According to r2SCAN, V2Cu3Sb4 [P63/mmc] (remark: metallic, and in good metals electrons carry most of the heat) has a K/G of 1.81, a vl of 4.68 km/s, a transverse speed of sound of 2.64 km/s, a mean sound speed of 2.93 km/s, a Debye temperature of 330 K and a minimum lattice contribution to the thermal conductivity of 0.79 W/mK.

According to r2SCAN, the 121Sb nuclear gamma resonance (NGR) spectrum of Ag4SbS5 [I4/m] has an isomer shift (IS) at the Sb site relative to InSb of -2.82 mm/s, an electric quadrupole interaction parameter eQV_zz for antimony of -5.51 mm/s, an electric field gradient (EFG) Vzz at antimony nuclei of 12.6 ×10²¹ V/m² and an antimony electric field gradient (EFG) asymmetry parameter of 0.00.

At the r2SCAN level, CuIr4Y2Si3 [P-4m2] shows a spectral width of the hyperbolic regime of 0.00 eV and a ⟨ε2^inter⟩ (800–2500 nm) of 32.

According to r2SCAN, Pt5CdGe [P4/mmm] has a mean Bader charge on platinum atoms of -0.32 e, a mean Bader charge on cadmium atoms of 0.79 e and a mean Bader charge on germanium atoms of 0.84 e.

According to r2SCAN, Ga4Ir2Co [R-3m] has a Co 3d contribution to N(EF) in states per eV per Co atom of 0.91, an Ir 5d contribution to N(EF) in states per eV per Ir atom of 0.37, a Ga 4s contribution to N(EF) in states per eV per Ga atom of 0.029 and a Ga 4p contribution to N(EF) in states per eV per Ga atom of 0.21.

According to r2SCAN, BaCu2Zn [Pmmn] has an unscreened free-electron (Drude) plasma energy of 4.41 eV, a minimum unscreened ħω_p over polarizations of 1.95 eV, a lowest plasmon frequency of 8.69 eV, a quasi-static Q_LSPR (−ε1/ε2) at 633 nm of 0.75, an opaque-surface solar absorptance α_sol of 34 % and a light transmittance τv of a 10 nm layer of 38 %.

According to r²SCAN+rVV10, CrO3 (chromic anhydride) [C2/c] has a linear pressure coefficient of Eg of -119 meV/GPa, a computed slope of Eg versus the natural logarithm of volume of 1.78 eV, a computed rate of change of the minimum vertical gap with the natural logarithm of volume of 1.28 eV and a bulk modulus of 15.0 GPa.

According to r²SCAN+rVV10, C16H10 [P21/c] has a K0 of 10 GPa.

At the r²SCAN + SOC level, ZrSe2Br2 [P-1] shows a SOC-induced valence-band spin splitting of 0.00 meV, a k-linear spin-splitting coefficient of the valence band of 0.00 eV Å, a spin splitting ΔCB of 0.00 meV and a linear spin-splitting coefficient of the conduction band of 0.00 eV Å.

At the r2SCAN level, CsGe [P-43n] shows a volume of 40.8 Å3/atom. Experimentally, it has a volume of 39.77 Å³/atom (296 K, diffraction).

At the r2SCAN level, Ru2HfSc [Fm-3m] shows a Fermi-level density of states of 0.43 per eV per atom.

According to r²SCAN+rVV10, MnCu2Te3 [P21/m] has an electric field gradient (EFG) Vzz at manganese nuclei of -0.96 ×10²¹ V/m², a manganese electric field gradient (EFG) asymmetry parameter of 0.05, an abs(CQ) for Mn of 7.64 MHz and a highest ν_NQR(Mn) of 2.29 MHz.